Task: estimate the HSE06 result for a sheet of ordered GeS0.25Se0.75 in P2_1/m (layer count 3).
Answer: theoretical bandgap energy 1.67 eV
Experiment gives GeS0.25Se0.75 (alloy, Pnma) a band gap of 1.27 eV (nanostructure, diffuse reflectance).

Q: What does r2SCAN give for a Co_Pt center in NbPtSi in Pnma (1-in-8 replacement)?
A: The density of states within about 0.4 eV of the Fermi energy is 0.525 states/eV per atom.